We ran rev-vdW-DF2+U on cubic Y$_2$CoTiO$_6$ in Fm$\bar{3}$m (cell parameters taken from La$_2$CoTiO$_6$) and found that its calculated bandgap energy is 0.00 eV. When monoclinic In$_3$Li$_5$O$_4$ in Cm is calculated with r2SCAN (remark: doubtful), the DOS within ~0.4 eV of E$_F$ is 0.094 states/eV per atom. We ran PBE on monoclinic Pb$_2$LaTaO$_6$ in C2/m and found that its atomic volume is 15.9 Å³/atom. When a 2D slab of ZrSeTe is calculated with LDA, the DOS within ~0.2 eV of E$_F$ is 0.289 states/eV per atom. When rock-salt indium mononitride in Fm$\bar{3}$m is calculated with PET-OMAD-S (machine-learned potential), the atomic volume is 12.6 Å³/atom. Experimentally, InN (P63mc) has a volume of 15.39 Å³/atom (diffraction). We ran PBE on trigonal Ba$_2$OTe in P3m1 (pressurized to 1.5 GPa) and found that its atomic volume is 38.1 Å³/atom. When Ba2OTe (P4/nmm) at ambient pressure is measured, the volume is 31.49 Å³/atom (200 K, diffraction). We ran PBE+D3(BJ) on Mg6SeSTe4 in C222 and found that its atomic volume is 30.2 Å³/atom. When trigonal Mg$_3$H$_4$O$_5$ in P$\bar{3}$m1 (under uniaxial strain of +2% in the [1$\bar{1}$00] direction, other dimensions fixed) is calculated with r2SCAN+rVV10, the average electron effective mass is 0.45 m_e. When hexagonal In$_2$Mn$_2$N$_3$Cl$_3$ in P$\bar{6}$m2 is calculated with HSE06, the magnetic moment is 0.72 μB/atom. We ran PBEsol on layered perovskite Sr$_2$MoO$_4$ and found that its atomic volume is 13.8 Å³/atom. When a sheet of BiSb3Se2Te4 (-0.8% uniaxial strain in its plane, at right angles to a shortest lattice vector) is calculated with HSE06, the electron affinity χ is 4.14 eV. When RbAu in Pm-3m (-4.5% biaxial strain in the (001) plane) is calculated with PBE, the atomic volume is 34.9 Å³/atom. In experiments on unstrained RbAu (Pm-3m), the volume is 34.64 Å³/atom (diffraction). When Ti4Ni4GeSi3 in Pm (at 8 GPa) is calculated with PBEsol, the unit-cell parameter a is 6.029 Å, the unit-cell parameter b is 3.595 Å, the c lattice constant is 6.905 Å, the mass density is 6.470 g cm⁻³, the mean nearest-neighbour (NN) spacing is 2.355 Å and the shortest Ge–X distance (X in the first shell) is 2.312 Å. We ran PBEsol on cubic MgZr$_3$ in Pm$\bar{3}$m and found that its stiffness matrix element C44 is 55.70 GPa, its Voigt-Reuss-Hill Poisson ratio ν$_{VRH}$ is 0.281, its isotropic aggregate V$_P$ is 5.009 km/s, its speed of sound (shear waves, polycrystal) is 2.767 km/s and its Debye temperature from elastic constants is 329.6 K. We ran PBEsol on monoclinic Sc$_4$InAl$_2$GaN$_8$ in P2/m (uniaxial strain ∥ [010]: +1%) and found that its unit-cell parameter a is 5.366 Å, its unit-cell parameter b is 3.116 Å, its c lattice constant is 10.25 Å, its mass density is 5.216 g cm⁻³, its mean nearest-neighbour (NN) spacing is 2.144 Å and its shortest N–X distance (X in the first shell) is 2.086 Å. We ran PBEsol on hexagonal Ag$_6$MnO$_4$ in P6$_3$mc (cell parameters taken from Na$_6$MnO$_4$) and found that its mean nearest-neighbour (NN) spacing is 2.091 Å and its Ag-site bond length averaged over the 3 nearest neighbours is 2.485 Å.